Crystal	Symmetry	System	Method	Remark	Result	experimental value
3C-SiC	-	biaxially strained by -1.2% in the (001) plane	PBEsol	-	electron effective mass 0.29 m_0	unstrained SiC (zincblende, F-43m): electron mass = 0.31 m_e
WMgBa₂Se₆	#225	-	PBEsol	-	bulk modulus B0 57 GPa	-
CsCl-type AgLi	#221	-	LDA (VWN)	doubtful	Fermi velocity averaged over the Fermi surface 9.833 10⁵ m/s	-
ScLiS₂	#166	-	PET-OMat-S (machine-learned potential)	-	average κL at 300 K 4.116 W m-1 K-1; lattice thermal conductivity perpendicular to the c axis at 300 K 5.228 W m-1 K-1; lattice thermal conductivity parallel to c (300 K) 1.892 W m-1 K-1; κl,avg (300 K, no isotope scattering) 4.130 W m-1 K-1	-
AlB2-type LuB₂	#191	-	r2SCAN	-	bulk modulus B0 182 GPa	-
WC-type MoC	-	-0.75% [112̄0] uniaxial strain	PET-OMat-S (machine-learned potential)	-	atomic volume 10.3 A^3/atom	-
MgGeO₃	#167	-	PBEsol	without LO-TO splitting	highest optical phonon frequency at Γ 772 1/cm	MgGeO3 (R-3): highest zone-centre phonon = 722 cm⁻¹ (powder, Raman and infrared spectroscopy)
hcp Os	-	at 6 GPa	PBE	without LO-TO splitting	highest optical phonon frequency at Γ 220 1/cm	-
B11 ZrAg	P4/nmm	-	PBEsol	-	lattice parameter a 3.449 Å; unit-cell edge length c 6.516 Å; mass density 8.532 g/cm3; mean nearest-neighbor separation 2.879 Å; shortest Zr–neighbor distance in the first coordination shell 2.905 Å; d_max from Zr to its first coordination shell 3.458 Å	a = 3.47 Å (TiCu type (B11))
VMoC	#156	in the TaVC lattice	r2SCAN	-	bulk resistivity at room temperature 15.5 μΩ·cm	-
ordered Hf₀.₂₅Ti₀.₇₅N	#123	-	PBEsol	-	enthalpy of formation -1.88 eV/atom	-
Ba₂PI	#166	-	PBEsol	without LO-TO splitting	highest optical phonon frequency at Γ 206 1/cm	-
ZnO	F-43m	-0.75% biaxial strain in the (001) plane	SCAN	-	calculated smallest valence-to-conduction band gap at the same k-point 1.051 eV	unstrained ZnO (zinc blende, F-43m): band gap = 3.27 eV
calcite-type ZnCO₃	-	-	rSCAN	-	mh* (harmonic average over directions) 1.675 m_0	-
Cr3Si-type Nb₃Sb	-	at 9 GPa	LDA	doubtful	density of electronic states g(E) within roughly 0.2 eV on either side of the Fermi level 0.451 states/eV per atom	-
MgGeN2	R-3m	+3% biaxial strain in the (0001) plane, other dimensions held	PW91	-	mh* (harmonic average over directions) 0.474 m_0; energy relative to the unstrained structure 26.36 meV/atom; average in-plane normal stress (+ tensile, − compressive) 13.71 GPa	-